First-principles data

TaNb3Se2 (P4mm, no. 99), biaxially strained by +1.5% in the (001) plane by r²SCAN+D3(BJ) -> lattice strain Δd/d0 of the (001) planes -1.021 %
Cd3Zn3S2Te4 (P3m1) by HSE06 hybrid DFT -> frequency of the lowest Γ-point optical mode (negative values denote imaginary frequencies) 22.01 cm^-1
CdZn3S4 (Pmm2, no. 25) by GGA-PBEsol (remark: without LO-TO splitting) -> top zone-centre optical mode 332 cm^-1
NbMo5Ir2 (P-4m2, no. 115) by HSE06 hybrid DFT -> calculated energy gap 0.00 eV
ZrSn3S6Se2 (C2/m, no. 12) by GGA-PBEsol -> volume per atom 23.9 Å³ per atom
In2BAl2N5 (R3m, no. 160) by HSE06 hybrid DFT -> calculated direct gap Eg,dir 1.906 eV
Li3In (Fm-3m, no. 225), under an applied pressure of 3 GPa by HSE06 hybrid DFT (remark: without LO-TO splitting) -> top zone-centre optical mode 393 cm^-1
SrZn2GaGe (I4mm, no. 107) by DFT-LDA -> density of states within about 0.2 eV of the Fermi energy 0.223 states/eV per atom
L10 FePt, under an applied pressure of 3 GPa by GGA-PBEsol -> frequency of the lowest Γ-point optical mode (negative values denote imaginary frequencies) 172.4 cm^-1
Ag2ZnGeSe2Te2 (C2, no. 5) by HSE06 hybrid DFT -> formation energy -0.33 eV atom⁻¹
In3Ga5Se5S3 (P3m1, no. 156) by rVV10 -> incompressibility 31 GPa
Ca3Sn2Cu2As4 (P-3m1, no. 164) by HSE06 hybrid DFT -> formation energy -0.76 eV atom⁻¹
Ga2AlP2As (P-3m1), at 6 GPa by MACE-MPA-0 (machine-learned potential) -> volume per atom 16.3 Å³ per atom
NiBiIn4 (P4/mmm, no. 123) by PET-OMat-S (machine-learned potential) -> elastic stiffness coefficient c44 9.94 GPa, Hill-averaged Poisson ratio 0.352, longitudinal wave velocity of the polycrystalline aggregate 3.000 km/s, S-wave velocity of the polycrystalline material 1.434 km/s, ΘD (elastic) 161.7 K
GaTaO4 (Cmmm), +1% uniaxial strain along [100] by DD-r²SCANH -> calculated energy gap 4.11 eV [observed: unstrained GaTaO4 (P2/c): band gap = 4.61 eV (powder, diffuse reflectance)]
HfTiLi2 (P4mm, no. 99), lattice parameters set to HfTiAg2 values by GGA-PBEsol -> in-plane ρλ product 11.03 10⁻¹⁶ Ω m², product of resistivity and electron mean free path along the c direction 18.49 10⁻¹⁶ Ω m²
InAl2As2Sb (P3m1, no. 156) by r2SCAN meta-GGA -> CBM effective mass 0.08 m_e
hexagonal InGaO3 (P6_3/mmc, no. 194) by GGA-PBEsol -> formation energy -1.79 eV atom⁻¹
NbRh2 (Cmcm, no. 63) by DFT-LDA -> density of states within about 0.2 eV of the Fermi energy 0.918 states/eV per atom
hexagonal Pd2Ge (P-62m, no. 189), -3% equibiaxial strain in (0001), other strain components zero by PET-OMat-S (machine-learned potential) (remark: without LO-TO splitting) -> top zone-centre optical mode 265 cm^-1
Ga2PAs (P3m1), +0.5% biaxial strain in the (0001) plane by GGA-PBEsol -> volume per atom 21.5 Å³ per atom
Ti2S (P-3m1), on the lattice of Zr2S by optB88-vdW (remark: doubtful) -> Fermi velocity averaged over the Fermi surface 1.870 10⁵ m/s
LiY2RuO6 (P2_1/c, no. 14) by HISS (remark: not the ground state) -> calculated energy gap 3.28 eV
TaW3 (P4/mmm, no. 123) by GGA-PBEsol -> volume per atom 16.1 Å³ per atom